Q: What does r2SCAN+rVV10 give for BaMn2As2 (P-3m1)?
A: The mean atomic volume is 24.7 Å³/atom.

Q: What does DFT (r2SCAN) give for Ba3Nb4O12 (Im-3m)?
A: The mean atomic volume is 14.0 Å³/atom.

Q: What does r2SCAN+rVV10 give for orthorhombic LiNbN₂ (#43)?
A: The mean atomic volume is 10.1 Å³/atom.

Task: estimate the DFT-PBE result for tetragonal SrOs₂P₂ (#139).
Answer: mean atomic volume 18.9 Å³/atom

Q: What does hybrid DFT (HSE06) give for orthorhombic BaCdO₂ (#62)?
A: The mean atomic volume is 16.9 Å³/atom.
When it is measured, the volume is 16.86 Å³/atom (diffraction).

Task: estimate the r2SCAN+rVV10 result for tetragonal CsLi₄Cl₅ (#82).
Answer: mean atomic volume 23.7 Å³/atom

Q: What does r2SCAN+U give for orthorhombic CoSbO₄ (#18)?
A: The mean atomic volume is 10.7 Å³/atom.

Q: What does hybrid DFT (HSE06) give for trigonal PbGeTeO₆ (#149)?
A: The mean atomic volume is 13.7 Å³/atom.

Task: estimate the r2SCAN+rVV10 result for monoclinic LiGa₂BrCl₆ (#9).
Answer: mean atomic volume 26.1 Å³/atom

Q: What does DFT (r2SCAN) give for MnFeSe2 (R3m)?
A: The mean atomic volume is 23.7 Å³/atom.

Q: What does r2SCAN+U give for hexagonal CaFe₂O₄ (#174)?
A: The mean atomic volume is 10.8 Å³/atom.

Q: What does r2SCAN+U give for MnReO4 (P-1)?
A: The mean atomic volume is 11.4 Å³/atom.

Q: What does r2SCAN+rVV10 give for triclinic BaSi₃P₂S₄ (#1)?
A: The mean atomic volume is 22.0 Å³/atom.

Task: estimate the DFT-PBE result for Rb2PtSb2 (Cmcm).
Answer: mean atomic volume 37.4 Å³/atom

Q: What does DFT (r2SCAN) give for trigonal CeNi₂Al₄Ge₂ (#164)?
A: The mean atomic volume is 17.3 Å³/atom.

Task: estimate the hybrid DFT (HSE06) result for monoclinic KNaAu₂S₄ (#12).
Answer: mean atomic volume 25.6 Å³/atom

Task: estimate the r2SCAN+U result for orthorhombic Ce₃U₂O₁₀ (#71).
Answer: mean atomic volume 13.7 Å³/atom

Q: What does DFT (r2SCAN) give for tetragonal TiZn (#123)?
A: The mean atomic volume is 15.3 Å³/atom.

Task: estimate the r2SCAN+U+rVV10 result for Fe2F5 (C2/c).
Answer: mean atomic volume 12.5 Å³/atom

Task: estimate the r2SCAN+rVV10 result for tetragonal ReCl₂F₂ (#139).
Answer: mean atomic volume 22.0 Å³/atom

Q: What does DFT (r2SCAN) give for Lu2HfRe5Al (R-3m)?
A: The mean atomic volume is 17.5 Å³/atom.

Task: estimate the r2SCAN+rVV10 result for MoOCl (P21/m).
Answer: mean atomic volume 16.3 Å³/atom

Q: What does hybrid DFT (HSE06) give for Na3AuF4 (P-3m1)?
A: The mean atomic volume is 14.1 Å³/atom.

Q: What does DFT (r2SCAN) give for LiCu2VO4 (Pc)?
A: The mean atomic volume is 11.1 Å³/atom.